Computed values

crystal & space group & system & method & remark & result & experiment \\
\hline
rhombohedral chromium(III) fluoride (CrF$_{3}$) & #167 & - & r²SCAN+U & - & net magnetization 0.00 μB per atom & - \\
schafarzikite (FeSb$_{2}$O$_{4}$) & - & - & r²SCAN+rVV10 & - & mass density 5.61 g/cc; decomposition energy (negative if stable) 66 meV atom⁻¹; cohesive energy per atom 4.55 eV per atom & density = 5.53 g/cm³ (schafarzikite, single crystal) \\
orthorhombic La$_{4}$CoO$_{8}$ & #65 & - & r²SCAN+U & - & calculated electronic band gap 1.22 eV & - \\
tetragonal ThCuPO & #129 & - & r²SCAN+rVV10 & - & mass density 9.13 g/cc; decomposition energy (negative if stable) -54 meV atom⁻¹; cohesive energy per atom 6.43 eV per atom; density of states at the Fermi energy 0.04 per eV per atom & - \\
tetragonal sodium ferrite (NaFeO$_{2}$) & #122 & double counting: following, kelvin: 600 & PBEsol+DMFT at 600 K, paramagnetic & - & paramagnetic DMFT band gap 3.9 eV; DMFT long-time local moment along one axis in the paramagnetic state, maximum over sites 4.7 μB; maximum root-mean-square z component of the instantaneous local moment in DMFT 4.69 μB & - \\
Ni3S2 & R32 & - & PBEsol & - & formation energy per atom -0.46 eV per atom & formation enthalpy = -202.9 kJ/mol (298 K) \\
orthorhombic CaNi$_{5}$Si$_{3}$ & #63 & - & r2SCAN & - & formation energy per atom -0.60 eV per atom & - \\
orthorhombic platinum silicide & - & - & PBE & - & cell volume per atom 15.4 Å3/atom & volume = 14.79 Å³/atom (diffraction) \\
tetragonal Cu$_{2}$InAlS$_{4}$ & #82 & - & HSE06 & - & cell volume per atom 20.1 Å3/atom & - \\
CrB-type LaGa & #63 & - & r2SCAN & - & mass density 6.18 g/cc; decomposition energy (negative if stable) -13 meV atom⁻¹; cohesive energy per atom 4.08 eV per atom; density of states at the Fermi energy 0.65 per eV per atom & - \\
kagome Fe3Sn2 & R-3m & - & PBE & - & cell volume per atom 16.2 Å3/atom & - \\
monoclinic K$_{2}$NiIrO$_{6}$ & #12 & - & r²SCAN+U & - & cell volume per atom 14.6 Å3/atom & - \\
triclinic iron(II) perrhenate (FeRe$_{2}$O$_{8}$) & #2 & - & r²SCAN+U & the magnetic order is undecided & maximum magnetic moment on an individual atom 3.46 μB; net magnetization 0.02 T; ferromagnetic stabilization energy relative to the lowest competing magnetic order -2 meV per magnetic atom & - \\
monoclinic BaMn$_{3}$S$_{4}$ & #3 & - & r2SCAN & - & maximum magnetic moment on an individual atom 4.01 μB; net magnetization 0.29 T & - \\
tetragonal antiperovskite Mn$_{3}$GeN & - & - & PBE & - & mass density 7.41 g/cc; decomposition energy (negative if stable) -29 meV atom⁻¹; cohesive energy per atom 4.41 eV per atom; density of states at the Fermi energy 0.66 per eV per atom & - \\
rhombohedral potassium tricyanomethanide (KC$_{4}$N$_{3}$) & #160 & - & r²SCAN+rVV10 & - & net magnetization 0.00 μB per atom & - \\
orthorhombic manganese(III) oxide (Mn$_{2}$O$_{3}$) & #60 & - & r²SCAN+U & - & mass density 5.22 g/cc & Mn2O3 (cubic, Ia-3): density = 5 g/cm³ (298 K) \\
rock-salt tin selenide & - & - & r2SCAN & - & formation energy per atom -0.41 eV per atom & SnSe (Pnma): formation enthalpy = -89.96 kJ/mol \\
tetragonal AcAl$_{2}$Si$_{2}$ & #129 & - & r2SCAN & - & cell volume per atom 21.2 Å3/atom & - \\
orthorhombic Na$_{2}$BeGe$_{3}$ & #25 & - & r²SCAN+rVV10 & - & net magnetization 0.00 μB per atom & - \\
hexagonal NeMoI$_{3}$ & #174 & - & r²SCAN+rVV10 & - & calculated direct gap E$_{g}$^dir 1.72 eV & - \\
triclinic VIBr$_{2}$ & #2 & - & r²SCAN+U+rVV10 & - & calculated direct gap E$_{g}$^dir 1.22 eV & - \\
monoclinic Pr$_{2}$FeCrO$_{6}$ & #14 & - & r2SCAN & 4f moments left out & maximum magnetic moment on an individual atom 3.86 μB; net magnetization 0.20 T; ferromagnetic stabilization energy relative to the lowest competing magnetic order -57 meV per magnetic atom & - \\
monoclinic copper germanium selenide (Cu$_{2}$GeSe$_{3}$) & #9 & spin-restricted & r2SCAN & - & calculated electronic band gap 0.07 eV & Cu2GeSe3 (Cc): band gap = 0.81 eV (300 K, optical absorption edge) \\
tetragonal Ca$_{5}$Ag$_{3}$ & #140 & - & PBE & - & calculated electronic band gap 0.00 eV & - \\
Cs2Pb2O3 & I213 & - & r2SCAN & - & formation energy per atom -1.39 eV per atom & - \\
orthorhombic CsKHgCl$_{4}$ & #40 & - & HSE06 & - & calculated direct gap E$_{g}$^dir 4.47 eV & - \\
metamunirite (sodium metavanadate) & - & ion: Na, by: vacancy, directions: 1 & r²SCAN (on a learned potential's structures, which DFT didn't relax again where its forces were small, with any size correction from that potential's own relaxations) & - & Na vacancy migration barrier 0.52 eV & - \\
monoclinic Ni$_{9}$O$_{10}$ & #12 & - & r²SCAN+U & - & calculated direct gap E$_{g}$^dir 0.69 eV & - \\
hexagonal KHgBi & #194 & - & r2SCAN & - & formation energy per atom -0.38 eV per atom & - \\
tetragonal dicalcium ferrite (Ca$_{2}$Fe$_{2}$O$_{5}$) & #121 & - & r²SCAN+U+rVV10 & - & formation energy per atom -2.34 eV per atom & Ca2Fe2O5 (Pnma): formation enthalpy = -511.3 kcal/mol (298 K) \\
tetragonal Ti$_{2}$Ir$_{2}$In & #127 & - & r2SCAN & - & formation energy per atom -0.75 eV per atom & - \\